crystal & space group & lab value & theory & volume [Å³/atom] \\
\hline
monoclinic EuI2 & - & volume 41.04 Å³/atom (diffraction) & DFT-PBEsol & 38.6 \\
TaPd2Au & Fmmm & - & BEEF-vdW & 16.4 \\
Ag4Cu & P4/nmm & - & PET-OMat-S (machine-learned potential) & 16.6 \\
La2Zr2BiSb & Fmm2 & - & PET-OMat-S (machine-learned potential) & 28.8 \\
Ti2TaSiGe5 & C2 & - & r2SCAN+D3(BJ) & 15.3 \\
Mg4GaSn & P4/mmm & - & r2SCAN+D3(BJ)-ATM & 23.7 \\
KHg2AlS4 & I222 & - & r2SCAN+D3(BJ)-ATM & 25.4 \\
Ca3Zn4 & Immm & - & DFT-HSE06 & 25.3 \\